Computed values

[PBEsol] tetragonal RuRhGa₂ in P4/mmm: bulk modulus B0 = 222 GPa
[PBEsol] triclinic Ag₂Hg₂P₂Se₇S in P1: bulk modulus B0 = 35 GPa
[PBEsol] monoclinic MgCd₃TeS₂Se in Pm: bulk modulus B0 = 52 GPa
[PBEsol] tetragonal Ni₂AgGa in I4/mmm: bulk modulus B0 = 173 GPa
[PBEsol] B2NP in R3m: bulk modulus B0 = 222 GPa
[PBEsol] BaAuZnGe2 in I4mm: bulk modulus B0 = 70 GPa
[PET-OMat-S (machine-learned potential)] rhombohedral HgGa₄Sb₄Te in R3m: bulk modulus B0 = 40 GPa
[PBEsol] Y2Ni3P4 in P-4m2: bulk modulus B0 = 148 GPa
[PET-OMAD-S (machine-learned potential)] hexagonal TaNb₂C₃ in P-62c: bulk modulus B0 = 268 GPa
[PBEsol] TiTaGe2 in Pmmm: bulk modulus B0 = 152 GPa
[rVV10] trigonal ZrTi₂Te₆ in P-31m: bulk modulus B0 = 33 GPa
[PET-OMat-S (machine-learned potential)] orthorhombic HfRuNiZn in Pmmm: bulk modulus B0 = 168 GPa
[vdW-DF-cx] trigonal Cs₃H₂F in P-3m1: bulk modulus B0 = 14 GPa
[PBEsol] rhombohedral CsYTeSe in R3m: bulk modulus B0 = 34 GPa
[SG4] tetragonal CuGa₃P₂S₂ in P-4m2: bulk modulus B0 = 87 GPa
[MACE-MPA-0 (machine-learned potential)] orthorhombic Au₂SiS₃ in Cmc2₁: bulk modulus B0 = 14 GPa
[PBEsol] B2 FeSi, at a pressure of 9 GPa: bulk modulus B0 = 301 GPa; vs expt.: FeSi (Pm-3m): bulk modulus = 225 GPa (powder, experimental equation of state to 67 GPa)
[PET-OMat-S (machine-learned potential)] Cs2LiInCl6 in P-3m1: bulk modulus B0 = 11 GPa
[LDA] rhombohedral GaAlNP in R3m: bulk modulus B0 = 113 GPa
[PBEsol] orthorhombic TiInSi in Cmcm: bulk modulus B0 = 109 GPa
[PBEsol] monoclinic K₂LuAlO₄ in P2/m: bulk modulus B0 = 107 GPa
[PBEsol] CaWO4 in P2/c: bulk modulus B0 = 82 GPa; vs expt.: CaWO4 (tetragonal, I41/a): bulk modulus = 77.28 GPa (295 K, adiabatic, Hill average of single-crystal elastic constants)
[HSE06] orthorhombic BaSrRh₄Ge₂As₂ in Amm2: bulk modulus B0 = 76 GPa
[HSE06] tetragonal Cu₃ZnGa₂ in P4/mmm (remark: doubtful: the cell is unstable against strain in DFT): bulk modulus B0 = 104 GPa